DFT results

| Compound | Space group | Method | Result | experiment |
|---|---|---|---|---|
| Sc3As2Se | Immm | r²SCAN, from the Fermi surface | mean plasma frequency 3.99 eV | - |
| V3Cd2AgSr2O12 | I41/acd, #142 | DFT-r2SCAN | magnetic moment 0.0 μB per atom | - |
| 9R-Si | - | DFT-PBEsol | mean linear thermal expansion at 300 K in the full quasi-harmonic approximation by PBEsol 2.4 10⁻⁶/K; share of the positive part of the expansion at 300 K that modes with a negative Grüneisen parameter cancel, by PBEsol 43 %; lowest thermal expansion in any direction at 300 K by PBEsol 2.3 10⁻⁶/K; highest thermal expansion in any direction at 300 K by PBEsol 2.5 10⁻⁶/K | Si (Fd-3m): linear thermal expansion coefficient = 2.6 10⁻⁶/K (300 K) |
| RuBeGe | P4/nmm | DFT-r2SCAN | volume 12 Å³ per atom | - |